First-principles data

According to GGA-PBEsol, a Mg_{Be} center in anti-bixbyite Be3P2 (1/24 substitution) has a calculated maximum gap around the Fermi energy of 0.691 eV and a calculated energy of the lowest unoccupied state relative to the highest occupied state of 0.691 eV.
In experiments on MnCO3 (R-3c), the ordered moment is 5 μB (calcite, for Mn). At the B3LYP level, calcite-type MnCO3 shows a calculated maximum gap around the Fermi energy of 5.287 eV, a calculated energy of the lowest unoccupied state relative to the highest occupied state of 5.287 eV and a maximum local spin moment of 4.569 μB.
According to PBE0, a V_{Mg}⁰ center in ZnMg3O4 [Pm-3m] (supercell size: 32 atoms) (remark: doubtful: the moment doesn't fit the electron count, so bands are partly filled on this k-mesh) has a calculated maximum gap around the Fermi energy of 4.246 eV, a calculated energy of the lowest unoccupied state relative to the highest occupied state of 0.000 eV, a total spin moment per cell of 0.750 μB and a maximum local spin moment of 0.116 μB.
At the GGA-PBEsol level, Ca substituting for Sr (10-fold site) in Sr4As2O [I4/mmm] (1 in 20) shows a calculated maximum gap around the Fermi energy of 1.128 eV and a calculated energy of the lowest unoccupied state relative to the highest occupied state of 1.128 eV.
According to GGA-PBE, a Cd_{Mg}⁰ center in ZnCdMgO3 [P-3m1] (supercell size: 48 atoms) has a calculated maximum gap around the Fermi energy of 0.459 eV and a calculated energy of the lowest unoccupied state relative to the highest occupied state of 0.459 eV.
Experiment gives undoped MgSiN2 (wurtzite-type superstructure, orthorhombic, Pna21) a band gap of 5.6 eV (powder, X-ray absorption and emission spectroscopy). At the HSEsol level, a V_{N}⁰ center in chalcopyrite MgSiN2 (supercell size: 32 atoms) shows a calculated maximum gap around the Fermi energy of 1.860 eV, a calculated energy of the lowest unoccupied state relative to the highest occupied state of 0.754 eV, a total spin moment per cell of 0.996 μB and a maximum local spin moment of 0.133 μB.
According to AM05, a Pb_{Sc} center (site 1 of 2) in Sc3GaO6 [R-3] (1/12 substitution) has a calculated maximum gap around the Fermi energy of 2.071 eV and a calculated energy of the lowest unoccupied state relative to the highest occupied state of 0.140 eV.
In the lab, Si3N4 (amorphous) shows a band gap of 5.0 eV (stoichiometric). According to mBJ, willemite-II Si3N4 has a calculated maximum gap around the Fermi energy of 5.439 eV and a calculated energy of the lowest unoccupied state relative to the highest occupied state of 5.439 eV.